HSE06 gives Pt3Cu5 [R-3m] a cell volume per atom of 13 A^3/atom.
HSE06 gives BaSrMg4In2Ga2 [Amm2] a cell volume per atom of 27 A^3/atom.
BLYP gives HfO8Si2Sn [P2/m] a cell volume per atom of 11 A^3/atom.
PBEsol gives CdNa2SSnTe3 [Cm] a cell volume per atom of 32 A^3/atom.
r²SCAN gives CoIrLaO6 [P312] a cell volume per atom of 13 A^3/atom.
PBEsol predicts that CoHfMoZr [P4mm] has a cell volume per atom of 17 A^3/atom.
PBEsol predicts that Au2Ni3Y [P6/mmm] has a cell volume per atom of 16 A^3/atom.
PET-OMat-S+D3(BJ) (machine-learned potential) predicts that GaAl2N3 [I-4m2] has a cell volume per atom of 11 A^3/atom.
MACE-MPA-0 (machine-learned potential) predicts that GeAl2ZrO6 [P-3m1] (remark: doubtful: it relaxed to a cell whose proportions differ from the given one's by over 8%) has a cell volume per atom of 11 A^3/atom.
r²SCAN predicts that K2PtS2 [Cmc21] has a cell volume per atom of 25 A^3/atom. In experiments on K2PtS2 (Immm), the volume is 23.82 Å³/atom (diffraction).
HSE06 gives In4GaP2Sb3 [R3m] (-2% biaxial strain in the (0001) plane) a cell volume per atom of 29 A^3/atom.
optB88-vdW gives Br3H2IIn2 [P3m1] a cell volume per atom of 23 A^3/atom.
r²SCAN gives C2Ge2Hf5Sn [R3m] a cell volume per atom of 20 A^3/atom.
TM predicts that rock-salt zinc telluride has a cell volume per atom of 23 A^3/atom. When ZnTe (F-43m) is measured, the volume is 28.22 Å³/atom (diffraction).
MS0 predicts that Bi3Sb3WO12 [R3] has a cell volume per atom of 16 A^3/atom.
rSCAN predicts that AlPdRhZn [P4mm] (at a pressure of 12 GPa) has a cell volume per atom of 13 A^3/atom.